First-principles data

PET-MAD-S 1.6 (machine-learned potential) predicts that rock-salt PbSe (space group Fm-3m) (-0.8% uniaxial strain along [110]) has a lowest zone-centre optic mode frequency (negative when imaginary) of 44.00 cm-1. PBEsol gives MgGeN2 (space group P3m1) (-2% biaxial strain in the (0001) plane) (remark: doubtful) a hole conductivity effective mass (directional harmonic mean) of 0.496 m_e. LDA predicts that Nb2MnB2 (space group P4/mbm) (spins ferromagnetic) has a net magnetization of 0.06 Bohr magnetons per atom. rev-vdW-DF2 gives GaAuO2 (space group P4mm, tetragonal) a mean density of states in a window of roughly ±0.2 eV centred on E_F of 0.405 states/eV per atom and a Fermi-surface average of v_F of 6.163 10⁵ m/s. PBE+U predicts that MnB2O4F (space group P3_2, trigonal) has a net magnetization of 0.50 Bohr magnetons per atom. PBEsol predicts that TaScO4 (space group P2_1, monoclinic) (at the lattice parameters of YTaO4) has an electron effective mass m* of 2.29 m_e. PBE predicts that InBNP (space group P3m1, trigonal) has a lowest zone-centre optic mode frequency (negative when imaginary) of 129.6 cm-1. PBE+D3(BJ) predicts that ordered W0.75Mo0.25S2 (space group Pmm2, orthorhombic) (+1.6% biaxial strain parallel to (010), zero out-of-plane strain) has an avg. NN distance r_NN of 2.415 Å, a minimum first-shell distance around W of 2.409 Å and a maximum distance from W to its first-shell neighbors of 2.418 Å. MACE-MPA-0 (machine-learned potential) gives Ga2CdMgSc2O8 (space group Pm, monoclinic) a volume of 12.2 Å³/atom. HSE06@PBE predicts that BaSrZr2O6 (space group Amm2) (+3% biaxial strain in the (001) plane) has a computed minimum vertical band gap of 5.085 eV. PBEsol gives NiRu (space group R-3m) (+2.4% biaxial strain in the (0001) plane) a mean density of states in a window of roughly ±0.2 eV centred on E_F of 1.482 states/eV per atom, a Fermi-surface average of v_F of 3.068 10⁵ m/s, an elastic strain energy of 23.70 meV/atom and an average in-plane stress (tensile positive) of 12.72 GPa. SevenNet-l3i5 (machine-learned potential) predicts that AlInN2O8 (space group C2, monoclinic) (remark: without LO-TO splitting) has a highest phonon wavenumber at q = 0 (without LO–TO splitting) of 1032 cm-1. LDA gives Ta2LiKO6 (space group C2, monoclinic) (+2% biaxial strain parallel to (010), zero out-of-plane strain) a computed band gap of 4.04 eV. PBEsol predicts that V3Al3N8 (space group Pm, monoclinic) ((100) biaxial strain, ε = +0.5%) has a maximum distance from V to its first-shell neighbors of 2.141 Å and a strain component in the direction normal to (100) of -0.418 %. r²SCAN predicts that Al4CuRu (space group Cmmm, orthorhombic) ((100) biaxial strain, ε = -1%) has a lattice parameter along the a axis of 4.442 Å, a b of 8.384 Å, a c of 4.418 Å, a ρ_calc of 5.501 g/cm3, an avg. NN distance r_NN of 2.572 Å and a minimum first-shell distance around Al of 2.559 Å. PBEsol predicts that Li2MgPb (space group Fm-3m) (on the lattice of Li2CdPb) has a compression modulus of 33 GPa. PBEsol gives MoFe2Al (space group Fm-3m) an elastic tensor component C12 of 223.9 GPa, an elastic tensor component C44 of 122.5 GPa, a largest atomic spin magnetic moment of 0.448 μB, a polycrystalline Poisson's ratio ν (Hill average) of 0.366, an isotropic aggregate V_P of 6.506 km/s and a polycrystalline transverse sound velocity of 2.988 km/s. r²SCAN gives InP (space group I4/mcm, tetragonal) a computed band gap of 0.00 eV. In the lab, InP (F-43m) shows a band gap of 1.35 eV (300 K). PBEsol predicts that zincblende CdO ((110) biaxial strain, ε = -2%) has a volume of 16.1 Å³/atom. In experiments on unstrained CdO (Fm-3m), the volume is 12.94 Å³/atom (diffraction). optB86b-vdW predicts that Al3PAs2 (space group Cmc2_1, orthorhombic) (remark: doubtful: it includes the strain energy of another functional's geometry) has a ΔH_f of -0.54 eV per atom. PBEsol predicts that SnBaO2 (space group Pma2, orthorhombic) (at the lattice parameters of PbSnO2) has a computed band gap of 1.97 eV. PBE predicts that SnHf3O8 (space group P-4m2, tetragonal) has a ρ_calc of 9.360 g/cm3, an avg. NN distance r_NN of 2.059 Å, a lattice parameter along the a axis of 3.603 Å, a c of 10.69 Å and a ⟨d⟩ from the Sn site to its 4 NNs of 2.068 Å. PBE+D3(BJ) predicts that TaHfS3Se (space group P3m1, trigonal) (ε_[1-100] = -0.75%, uniaxial) has a volume of 20.5 Å³/atom. GLLB-SC gives RbOH (space group P2_1/m, monoclinic) a computed band gap of 7.35 eV. PBE predicts that beta-Y2Si2O7 (space group C2/m, monoclinic) (ε_[010] = +1.5%, uniaxial) has an elastic strain energy of 1.061 meV/atom and a uniaxial stress (+ tensile, − compressive) of 1.712 GPa. PET-OMat-S (machine-learned potential) gives Ni3PtFe4 (space group P4/mmm, tetragonal) (+2.25% shear deformation between [001] and [110]) an elastic strain energy of 2.267 meV/atom and a shear stress component of 2.710 GPa. PBE gives IrTi3Si4 (space group Pm, monoclinic) a ΔH_f of -0.63 eV per atom. rev-vdW-DF2 gives Ni2OSI2 (space group Pmm2, orthorhombic) a lattice parameter along the a axis of 3.555 Å, a b of 4.009 Å, a c of 8.846 Å, a ρ_calc of 5.522 g/cm3, an avg. NN distance r_NN of 2.349 Å and a minimum first-shell distance around S of 2.244 Å. PBE gives ordered Mg0.6Zn0.4O (space group R-3m, rhombohedral) (ε_[0001] = -1.5%, uniaxial) a lattice parameter along the a axis of 3.040 Å, a c of 36.54 Å, a ρ_calc of 4.831 g/cm3, an avg. NN distance r_NN of 2.129 Å, a minimum first-shell distance around Mg of 2.111 Å and a maximum distance from Mg to its first-shell neighbors of 2.130 Å. PET-OMat-S+D3(BJ) (machine-learned potential) predicts that Li2S (space group Fm-3m) (at 4 GPa) has a volume of 13.3 Å³/atom. When Li2S (Fm-3m) at ambient pressure is measured, the volume is 15.62 Å³/atom (diffraction). optB88-vdW gives GaBiN2 (space group R-3m, rhombohedral) a volume of 13.3 Å³/atom. MACE-MPA-0 (machine-learned potential) gives Zr3Si (space group P42/n) a ΔH_f of -0.56 eV per atom. In experiments on it, the formation enthalpy is -52 kcal/mol (single crystal, 298.15 K).